CdSeMoO$_6$, two-dimensional structure, isotropic in-plane strain of +1.5% by HSE06@PBE => conduction band minimum below the vacuum level 4.64 eV
Ti$_2$SnMoS$_8$ in C2/m by GFN1-xTB (tight binding) => theoretical electronic band gap 0.00 eV
Mn5Si3-type Y$_5$Si$_3$, -1% uniaxial strain parallel to [0001] by LDA => theoretical electronic band gap 0.00 eV; vs lab value: unstrained Y5Si3 (P63/mcm): band gap 0 eV (a metal, no gap)
NbP in I4$_1$md, -3% uniaxial strain parallel to [110] by HSE06 => theoretical electronic band gap 0.00 eV; vs lab value: unstrained NbP (I41md): band gap 0 eV (a metal, no gap)
Mo2SSe3 in P3m1, -1% biaxial strain in the (0001) plane by rSCAN => electron effective mass m* 0.57 mₑ
Al$_3$NPAs in P3m1, +1.5% uniaxial strain parallel to [0001] by PBE+D3 => E$_{strained}$ − E$_{unstrained}$ 2.161 meV/atom, uniaxial stress σ (positive in tension) 2.786 GPa
gamma′-NiFe$_3$N by PBEsol => net magnetic moment μ 1.53 Bohr magnetons per atom; vs lab value: saturation moment per atom 1.43 μB (powder)
HfSi$_5$C$_6$ in P3m1 by PBEsol => ΔH$_f$ -0.16 eV per atom
GaAlO3 in Cm, -1.6% biaxial strain in the (001) plane by PET-MAD-S 1.6 (machine-learned potential) => volume per atom 9.7 Å^3/atom
HfTiN2 in Cm by PBEsol => electronic density of states near the Fermi level (within about 0.4 eV) 0.383 states/eV per atom, configurational energy (C2/m ordering taken as zero) -0.773 meV/atom
zinc-blende BP by rVV10 => modulus of rigidity (Hill average) 160.7 GPa, Hill Young's modulus E$_H$ 360.1 GPa, energy relative to the P63/mmc phase -357.0 meV/atom, ν$_H$ 0.120, Vickers hardness (empirical model) 24.27 GPa; vs lab value: shear modulus 136 GPa, Young's modulus 324 GPa, Poisson's ratio 0.19, Knoop hardness 3200 kgf/mm² (100 g load)
HfSSe in P-3m1 by PBE+D3(BJ) => B$_0$ 37 GPa
MgZn5O6 in P3m1, +2% biaxial strain in the (0001) plane by PBE => E$_{strained}$ − E$_{unstrained}$ 6.106 meV/atom, average in-plane stress (tensile positive) 3.917 GPa
Cd2ZnS3 in I-4m2 by SevenNet-l3i5 (machine-learned potential) => stiffness matrix element C44 24.56 GPa, ν$_H$ 0.361, longitudinal sound velocity v$_l$ (polycrystalline) 4.315 km/s, transverse wave speed c$_T$ in a polycrystalline solid 2.011 km/s, θ$_D$^el 233.5 K
RuSe$_2$ in P6$_3$/mmc by LDA => volume per atom 19.0 Å^3/atom; vs lab value: RuSe2 (Pa-3): volume 17.41 Å³/atom (diffraction)
In$_3$GaSb$_4$ in P3m1, +4.5% (0001) biaxial strain, out-of-plane dimension fixed by PBEsol (remark: doubtful) => electronic density of states near the Fermi level (within about 0.2 eV) 0.054 states/eV per atom, E$_{strained}$ − E$_{unstrained}$ 39.33 meV/atom
GeSi2O6 in C2, -1% biaxial strain in the (001) plane by rigid-ion Morse (force field) => E$_{strained}$ − E$_{unstrained}$ 0.646 meV/atom, average in-plane stress (tensile positive) -0.767 GPa
WMoO$_6$ in P4/mmm by PBEsol => unit-cell parameter a 3.793 angstrom, lattice parameter c 7.586 angstrom, crystallographic density D$_x$ 5.716 g/cc, average nearest-neighbor distance ⟨d$_{NN}$⟩ 1.895 angstrom, shortest center-to-vertex distance in the Mo coordination polyhedron 1.893 angstrom, largest Mo–ligand distance in the first coordination shell 1.897 angstrom
α-BiFeO$_3$, +1.2% (0001) biaxial strain by PBEsol (remark: doubtful) => theoretical minimum direct band gap 1.018 eV
AlW$_3$ in Fm-3m by PBEsol => ΔH$_f$ 0.16 eV per atom
PtNi$_3$Al$_4$ in Cmmm by PBEsol => volume per atom 12.4 Å^3/atom
CrTe$_2$ in Pa-3, spins antiparallel between neighbouring (111) planes by revPBE => net magnetic moment μ 0.00 Bohr magnetons per atom; vs lab value: CrTe2 (P-3m1): saturation moment per atom 0.5667 μB
Al$_8$BSi$_5$ in R-3m by PET-OMat-S (machine-learned potential) => stiffness matrix element C44 5.75 GPa, ν$_H$ 0.425, longitudinal sound velocity v$_l$ (polycrystalline) 6.096 km/s, transverse wave speed c$_T$ in a polycrystalline solid 2.205 km/s, θ$_D$^el 274.7 K
WMo$_3$S$_8$, two-dimensional structure, uniaxial strain of +4.5% parallel to the shortest primitive vector, no Poisson relaxation by PBEsol => ionisation energy 5.83 eV
Sn$_2$PbSeTe$_2$ in P-3m1 by HSE03 => theoretical electronic band gap 0.34 eV
MoSe$_2$, two-dimensional structure, uniaxial strain of +1% parallel to the shortest primitive vector, no Poisson relaxation by PBE => theoretical minimum direct band gap 1.392 eV
Ta$_3$VS$_7$Se in P3m1 by PBE+D3(BJ) (remark: doubtful) => electronic density of states near the Fermi level (within about 0.4 eV) 0.626 states/eV per atom, spin polarisation of the electronic states near the Fermi level -8.48 %
cubic perovskite CaHfO$_3$, 8 GPa by PBE => unit-cell parameter a 4.061 angstrom, crystallographic density D$_x$ 6.611 g/cc, average nearest-neighbor distance ⟨d$_{NN}$⟩ 2.199 angstrom, shortest center-to-vertex distance in the Ca coordination polyhedron 2.871 angstrom, largest Ca–ligand distance in the first coordination shell 2.871 angstrom, relative volume change -4.293 %
Pt$_2$Pd$_2$GeSi in Cm, +1.2% uniaxial strain parallel to [010] by PBEsol => volume per atom 15.8 Å^3/atom
Ta$_2$NbN$_3$ in R32 by rev-vdW-DF2 => volume per atom 10.9 Å^3/atom
ReMo₃S₈ in Pmm2, -1% uniaxial strain along [100] by optB88-vdW => electronic density of states near the Fermi level (within about 0.4 eV) 0.232 states/eV per atom
EuPt$_6$Ga$_2$Al$_4$ in Immm by PBE+U => net magnetic moment μ 0.54 Bohr magnetons per atom